Computed values

- Lu₂S₂Se (Immm): DFT-HSE06 cell volume per atom 26.0 Å³/atom
- θ-Al2O3 (C2/m), -1% uniaxial strain along [010]: DFT-PBEsol cell volume per atom 9.4 Å³/atom; vs observed: unstrained Al2O3 (C2/m): volume 9.37 Å³/atom (diffraction)
- GaHfMgRh (F-43m): DFT-PBEsol cell volume per atom 16.5 Å³/atom
- Cu2Al2SeSTe2 (C2), -1.5% uniaxial strain along [010]: SevenNet-0+D3(BJ) (machine-learned potential) cell volume per atom 22.9 Å³/atom
- Sc3Cu3SiGe2 (P-62m): DFT-PBEsol cell volume per atom 15.5 Å³/atom
- α-lead dioxide, under uniaxial strain of -1% in the [100] direction: PET-OMAD-S+D3(BJ) (machine-learned potential) cell volume per atom 13.5 Å³/atom; vs observed: unstrained PbO2 (Pbcn): volume 13.49 Å³/atom (diffraction)
- RhRuZr₂ (Fm-3m): SCAN cell volume per atom 17.3 Å³/atom
- La₃LuO₆ (P3m1): DFT-r2SCAN cell volume per atom 15.5 Å³/atom
- Ni₂Ta₅ (I4/mmm): DFT-HSE06 cell volume per atom 15.9 Å³/atom
- BaPtZr (P4/nmm): r2SCAN+SOC cell volume per atom 28.7 Å³/atom
- Pb₃O₄ (red lead) (Pbam): DFT (LDA) cell volume per atom 15.7 Å³/atom; vs observed: Pb3O4 (P42/mbc): volume 18.20 Å³/atom (293 K, diffraction)
- FeNiPd₇ (Fmm2): DFT-PBEsol cell volume per atom 13.9 Å³/atom
- K2CaMgAs2 (P-4m2): PET-OMat-S (machine-learned potential) cell volume per atom 30.5 Å³/atom
- Hf₂NbRh₆Zn₃ (Immm): DFT-r2SCAN cell volume per atom 14.9 Å³/atom
- ZnSnAs2 (R3m): MS-PBEl cell volume per atom 25.7 Å³/atom; vs observed: ZnSnAs2 (I-42d): volume 25.04 Å³/atom (diffraction)
- AlInN2 (P-4m2), +1% uniaxial strain along [100]: DFT-r2SCAN cell volume per atom 12.8 Å³/atom